HSE06 run on vacancy-ordered double perovskite cesium tellurium bromide finished: computed band gap E_g = 2.8 eV; vs observed: optical gap = 2.68 eV (powder, UV-visible absorption)
r²SCANh run on Ruddlesden–Popper Sr3Ti2O7 finished: computed band gap E_g = 3.2 eV; vs observed: band gap = 3.44 eV (powder, 295 K, diffuse reflectance)
HSE06 run on triclinic copper tungstate finished: computed band gap E_g = 3.6 eV; vs observed: band gap = 2.3 eV (triclinic, wolframite-related, 300 K, optical absorption)
B3LYP run on CaMg2Bi2 (space group P-3m1, #164), geometry optimized at the r²SCAN+rVV10 level finished: computed band gap E_g = 1.6 eV